Computed values

LaFe₃Ge₂ (#194) was studied in DFT (r2SCAN), where its average DOS within approximately ±0.4 eV of the Fermi level equals 0.626 states/eV per atom, its spin polarization P close to the Fermi level equals -26.89 % and its maximum site-projected spin moment equals 2.848 μ_B.
Within DFT-PBEsol, MoFe₄Rh (#216) (remark: doubtful) is found to have a calculated band gap of 0.00 eV.
As measured, bulk BaNb2O6 (C2221) has a band gap of 3.84 eV (powder, diffuse reflectance). Within hybrid DFT (HSE06), the (100) surface of BaNb₂O₆ (#55) (9.1 Å thick) is found to have a calculated direct gap E_g,dir of 4.484 eV.
Within DFT-PBEsol, Sc₂Pt₄SiGe (#38) is found to have a calculated band gap of 0.00 eV.
Within mBEEF, Mg2Cd3S4Te (R3m) is found to have an electron effective mass m* of 0.23 m₀.
Within hybrid DFT (HSE06), the (100) surface of Ti₄FeNi (#65) (8.4 Å thick) is found to have a calculated band gap of 0.00 eV.
The (010) surface of Ag2HgSiS3Te (Cm) (11.9 Å film) was studied in hybrid DFT (HSE06), where its calculated band gap equals 1.91 eV.
MgZn₃Se₃Te (#160) was studied in rMS-RPBEl, where its electron effective mass m* equals 0.14 m₀.
Within sX-LDA, an ultrathin sheet of YbOBr (#129) (2-layer) is found to have a cleavage energy E_cl of 0.11 J m⁻².
Within hybrid DFT (HSE06), the (110) surface of TiTa₂Ru₄Al (#123) (4.4 Å thick) (remark: doubtful: it includes the strain energy of another functional's geometry) is found to have a surface energy γ of 2.58 J m⁻².
The (100) surface of LiFeCl₄ (#82) (11.1 Å thick) was studied in SCAN+rVV10 (remark: doubtful: it includes the strain energy of another functional's geometry), where its surface energy γ equals 0.16 J m⁻².
Within hybrid DFT (HSE06), a neutral Sn vacancy in Pt4Sn (C2/c) (30-atom cell) is found to have an average DOS within approximately ±0.4 eV of the Fermi level of 0.448 states/eV per atom.
The (010) surface of VCr₅ (#65) (18.0 Å thick) was studied in r²SCAN+rVV10, where its surface energy γ equals 3.89 J m⁻².
Within PET-MAD-S 1.6 (machine-learned potential), Pb3MgZnSn3S8 (Cm) is found to have a formation energy from the elements of -0.70 eV/atom.
An oxygen-for-fluorine substitution (OF) in K₂PdF₄ (#123) (on 1 of 16 sublattice sites) was studied in mBEEF (remark: doubtful: it includes the strain energy of another functional's geometry), where its substitution energy E_sub equals 2.61 eV.
A (10-10)-oriented slab of Sc₃Pt₂ (approx. thickness 12 Å, Ag instead of the outermost Pt) was studied in DFT (r2SCAN), where its average DOS within approximately ±0.2 eV of the Fermi level equals 0.745 states/eV per atom.
Within DFT (r2SCAN), the (11-20) surface of TaFeB4 (P6/mmm) (4.6 Å film) is found to have a calculated band gap of 0.00 eV.
Within DFT (r2SCAN), Ta₃WTi₂C₆ (#2) is found to have an average DOS within approximately ±0.4 eV of the Fermi level of 0.325 states/eV per atom.
Ca₂NiSn₂ (#12) was studied in vdW-DF-cx, where its average DOS within approximately ±0.4 eV of the Fermi level equals 0.545 states/eV per atom.
The (001) surface of Ca₄In₂O (#141) (6.8 Å thick) was studied in DFT (r2SCAN), where its E_vac − E_F equals 3.11 eV.
A silicon-for-antimony substitution (SiSb) (8-fold site) in Nb₂AlSb₃ (#115) (on 1 of 24 sublattice sites) was studied in hybrid DFT (HSE06), where its substitution energy E_sub equals -0.60 eV.
Within DFT-PBEsol, the neutral indium vacancy (VIn) (next to 4 Au, 3 Sb and 3 Sn) in Au₄In₃SnSb₄ (#8) (supercell of 36 atoms) is found to have an average DOS within approximately ±0.4 eV of the Fermi level of 0.375 states/eV per atom.
Within rVV10, an ultrathin sheet of β-As₂Te₃ (layer count 1) is found to have an electron affinity (EA) of 4.46 eV.
Within SevenNet-0 (machine-learned potential), K₂TlBr₃ (#71) is found to have a volume per atom of 38.0 Å³/atom.
Within HSE03, the (010) surface of KCaBrI₂ (#11) (6.9 Å thick) is found to have an electron affinity (EA) of 2.33 eV.
An ultrathin sheet of TaMoSe₃Te (#8) (layer count 1) was studied in HSE06+D3(BJ), where its calculated direct gap E_g,dir equals 0.527 eV.
Within WC, the (010) surface of Hg₂ZnS₃ (#36) (7.0 Å thick) is found to have a VBM depth below vacuum of 5.69 eV.
Within DFT (r2SCAN), the (101) surface of Sc₂Cu₂Bi (#127) (5.0 Å thick) is found to have an average nearest-neighbour interatomic distance of 2.562 angstrom, a geometric slab thickness excluding atomic radii of 4.084 angstrom and a shortest interatomic distance of 2.380 angstrom.
Pb6STe5 (P-3m1) was studied in hybrid DFT (HSE06), where its volume per atom equals 33.1 Å³/atom.
Within hybrid DFT (HSE06), CaScInO₄ (#36) is found to have a calculated band gap of 5.01 eV.
A tin-for-indium substitution (SnIn) (site 3 of 3) in La₃In₅ (#63) (on 1 of 20 sublattice sites) was studied in PET-OMAD-S (machine-learned potential), where its substitution energy E_sub equals -0.61 eV.
A gallium-for-aluminum substitution (GaAl) (12-fold site) in ZrCu₄Al₈ (#12) (on 1 of 16 sublattice sites) was studied in DFT (r2SCAN), where its average DOS within approximately ±0.4 eV of the Fermi level equals 0.312 states/eV per atom.